DFT results

* orthorhombic TiBaO3 (space group #20), Na incorporated on the Ba sublattice (site 2 of 2), sublattice concentration 1/6: GGA-PBEsol substitution energy E_sub 4.81 eV
* tetragonal InLa5Se4(100) surface (space group #87), d_slab = 9.7 Å: PET-OMat-S (machine-learned potential) E_surf 0.66 J/m2
* hexagonal InPdGd(10-10) surface (space group #189), d_slab = 13.1 Å: GGA-PBEsol magnetic moment 2.40 μB per atom
* cubic SnRhMnTi (space group #216), neutral Sn vacancy, vs. pure elements, 32 atoms/cell: MACE-MPA-0+D3(BJ) (machine-learned potential) formation energy 3.20 eV
* MgLa2GeO6 (space group R-3), Eu substituting for La, 1 in 6: r²SCAN substitution energy E_sub 1.90 eV
* cubic Ga2Sc6O (space group #225), neutral N interstitial, vs. pure elements, 36 atoms/cell: r2SCAN+SOC formation energy -5.43 eV
* tetragonal FeMoV6 (space group #123), neutral Mo vacancy, 32 atoms per supercell: WC density of states within about 0.4 eV of the Fermi energy 1.142 states/eV per atom
* tetragonal Ga5Sc3N8 (space group #119): HLE17 orientationally averaged effective hole mass (harmonic average) 1.726 m₀, median optical excitation energy 6.336 eV
* monoclinic ZnBeS2(11-20) surface (space group #8), d_slab = 3.6 Å: HSE06+BSE Eb (lowest direct exciton) 1.506 eV, optical gap (lowest bright exciton) 3.391 eV
* hexagonal Ag2K (space group #194): GGA-PBEsol formation energy 0.05 eV/atom
* triclinic Zn2HgCd3Te6 (space group #1), neutral Te vacancy (site 2 of 6), vs. pure elements, 36 atoms/cell: PET-MAD-S 1.6+D3(BJ) (machine-learned potential) formation energy 2.25 eV
* orthorhombic BiInCuCo (space group #26): WC density of states within about 0.2 eV of the Fermi energy 0.740 states/eV per atom
* monoclinic Be2Ge2PSbAs2 (space group #5): GAM V/N 21.4 Å^3/atom
* monoclinic Si8SeS3 (space group #8): r2SCAN+rVV10 average distance from Se to its 2 nearest neighbors 2.316 Å, average distance from S to its 2 nearest neighbors 2.184 Å
* cubic NdP (space group #225): mBEEF (remark: doubtful: the cell isn't fully relaxed) highest spin moment of any atom 2.804 Bohr magnetons; vs experimental value: ordered moment = 1.83 μB (for Nd, by neutron diffraction, on a powder)
* monoclinic ZrSrAs2O8 (space group #12), Ge incorporated on the As sublattice, sublattice concentration 1/6: r²SCAN total spin magnetic moment of the cell 1 Bohr magnetons, highest spin moment of any atom 0.722 Bohr magnetons